DFT results

Ag (Fm-3m)
functional: GGA-PBE
elastic tensor component C$_{44}$: 46.67 GPa
polycrystalline Poisson's ratio ν (Hill average): 0.364
speed of sound (longitudinal, polycrystalline): 3.525 km s⁻¹
aggregate shear-wave velocity V$_S$: 1.628 km s⁻¹
Debye temperature Θ$_D$ from the average sound velocity: 208.3 K
measured: C44 46.1 GPa, Poisson's ratio 0.37 (fcc), longitudinal speed of sound 3.65 km/s (polycrystal, 295 K), transverse speed of sound 1690 m/s (fcc), Debye temperature 225 K (fcc)

orthorhombic Ta$_3$Si$_4$As$_2$ (C222, no. 21)
functional: GGA-PBEsol
formation enthalpy: -0.42 eV atom⁻¹

ZrSSe, two-dimensional crystal
functional: GGA-PBE
remark: doubtful: it includes the strain energy of another functional's geometry
formation enthalpy: -1.43 eV atom⁻¹

rhombohedral SnZnSe$_2$ (R-3m, no. 166)
functional: MS2
DOS within ~0.2 eV of E$_F$: 0.133 states/eV per atom